Within PET-MAD-S 1.6+D3(BJ) (machine-learned potential), MgZnSe2 (P-6m2) is found to have a K_0 of 59 GPa.
Within GGA-PBEsol, VGaMn3Se8 (R3m) (remark: doubtful) is found to have an atomic volume of 19.1 Å^3/atom.
Within r²SCAN, Ni2MnNb (I4/mmm) (120-degree spiral spin configuration) is found to have a calculated bandgap energy of 0.00 eV.
Within r²SCAN, Sn3Si3C4Ge2 (P3m1) (under 4 GPa) is found to have a D(E) averaged from about 0.4 eV below to about 0.4 eV above E_F of 0.124 states/eV per atom.
Nb2Rb3S11 (C2/c) was studied in PET-OMAD-S (machine-learned potential), where its atomic volume equals 27.5 Å^3/atom. Experimentally, Nb2Rb3S11 (P21/c) has a volume of 27.43 Å³/atom (diffraction).
Within G0W0+BSE, Zn2Sb2O7 (C2/m) (+2.4% uniaxial strain along [001]) is found to have a refractive index n at 589 nm with electron-hole interaction of 1.865.
Within r²SCAN, Zn8Zr3Hf (P3m1) is found to have a D(E) averaged from about 0.4 eV below to about 0.4 eV above E_F of 0.897 states/eV per atom.
Within N12, TaRuFeAl (F-43m) is found to have a K_0 of 249 GPa.